ZrSSe (Pmn21), Te substituting for S (site 2 of 2), 6.25% Te; r2SCAN+D3(BJ); computed widest gap near the Fermi level 0.878 eV; computed gap between filled and empty levels 0.878 eV [measured: undoped ZrSSe (alloy, P-3m1): band gap 1.32 eV (optical absorption)]
BaCrS2 (No. 129), copper atom occupying a chromium lattice site (CuCr), 1 out of 8; hybrid DFT (HSE06); computed widest gap near the Fermi level 1.100 eV; computed gap between filled and empty levels 0.216 eV; net spin moment of the cell 3 μB; largest spin moment on one atom 3.458 μB
Li2MnSnSe4 (No. 82); CAM-B3LYP; computed widest gap near the Fermi level 5.141 eV; computed gap between filled and empty levels 5.141 eV; largest spin moment on one atom 4.503 μB [measured: Li2MnSnSe4 (orthorhombic): band gap 2.03 eV]
SrHfO3 (No. 63); r2SCAN+D3(BJ); computed widest gap near the Fermi level 4.575 eV; computed gap between filled and empty levels 4.575 eV [measured: SrHfO3 (cubic perovskite, Pm-3m): band gap 6.1 eV]